Simulation summary

Within PET-OMat-S (machine-learned potential), Au3Sn6BiSb2 (space group C2/m) (+1.5% uniaxial strain along [001]) is found to have a volume of 27.0 Å³/atom.

Within LDA, tetragonal CdHfTa (space group P4/nmm) is found to have a volume of 18.9 Å³/atom.

rhombohedral AlBiLaO6Ti (space group R3) was studied in HSE06, where its volume equals 11.7 Å³/atom.

orthorhombic AsCa2Cd2ClS2 (space group Imm2) was studied in r2SCAN, where its volume equals 24.1 Å³/atom.

monoclinic Mg2O3Ta (space group C2/m) was studied in PBEsol (remark: doubtful: it relaxed to a cell whose proportions differ from the given one's by over 8%), where its volume equals 9.9 Å³/atom.

As measured, LaN (Fm-3m) has a volume of 18.50 Å³/atom (diffraction). Within LDA, hexagonal LaN (space group P6_3/mmc) is found to have a volume of 20.8 Å³/atom.

Within LDA, tetragonal CuInNi2 (space group I4/mmm) is found to have a volume of 12.4 Å³/atom.

Within rVV10, rhombohedral CdNSY (space group R-3m) is found to have a volume of 20.0 Å³/atom.

tetragonal AuPt5 (space group P4/mmm) was studied in r2SCAN, where its volume equals 15.6 Å³/atom.

monoclinic Ag2B2S2SeTe (space group C2) (+3.6% (001) biaxial strain) was studied in PET-OMAD-S (machine-learned potential), where its volume equals 18.5 Å³/atom.

tetragonal Ge2Rh2Ti (space group I4/mmm) (+3% (001) biaxial strain) was studied in HSE06, where its volume equals 16.2 Å³/atom.

hexagonal AuPd2Zn6 (space group P-62m) was studied in MACE-MPA-0 (machine-learned potential), where its volume equals 15.4 Å³/atom.